Crystal & Space group & System & observed & Functional & Remark & Result \\
\hline
Hf6CuZn5 & C2/m & Au substituting for Zn (site 1 of 3), 1 in 10 & - & r2SCAN & - & lattice constant a 8.075 Å; lattice constant b 13.85 Å; lattice constant c 4.619 Å; mean distance from the doped site to its 8 nearest neighbours 2.881 Å; change in volume per atom 0.924 % \\
CaZn (11-20) surface & R-3m, #166 & 10.9 Å thick layer & - & HSEsol & - & density of states within about 0.2 eV of the Fermi level 0.801 states/eV per atom \\
BaSrCuGe & R3m & (11-20) surface, 10.8 Å film & - & r²SCAN+rVV10 & - & surface energy 0.69 J/m² \\
ilmenite NiTiO3 & R-3 & - & ordered moment 2.25 μB (for Ni) & LDA & not the ground state & largest spin moment on one atom 1.485 μB \\
Sc2Ti2BiSb & I4mm & Pb substituting for Sb, 1 in 5 & - & r2SCAN & - & density of states within about 0.4 eV of the Fermi level 1.086 states/eV per atom \\
PrTeCl & P4/nmm & - & - & MS0 & - & net moment 0.67 μB per atom \\
Ga$_{6}$N$_{5}$Sb & Pm, #6 & neutral N vacancy (VN) (site 3 of 5), supercell size: 24 atoms & - & PBEsol & - & density of states within about 0.4 eV of the Fermi level 0.147 states/eV per atom \\
SnGe6Si & Cm & In substituting for Ge (site 4 of 12), 1 in 36 & - & r2SCAN & - & lattice constant a 7.067 Å; lattice constant b 4.081 Å; lattice constant c 26.87 Å; mean distance from the doped site to its 4 nearest neighbours 2.590 Å; change in volume per atom 0.860 % \\
BaPtGa (100) surface & P4/nmm, #129 & 4.6 Å thick layer & - & rev-vdW-DF2 & - & work function 2.29 eV \\
ZrTa$_{2}$Nb$_{3}$ (110) surface & P4/mmm, #123 & 9.3 Å thick layer & - & HSE06 & - & work function 4.57 eV \\
ordered Cd$_{0.6}$Hg$_{0.4}$Se & R3m, #160 & - & - & PBEsol & - & calculated band gap 0.00 eV \\
Ru$_{4}$NiGe$_{5}$ & C2/m, #12 & - & - & r2SCAN & - & energy of formation -0.10 eV per atom \\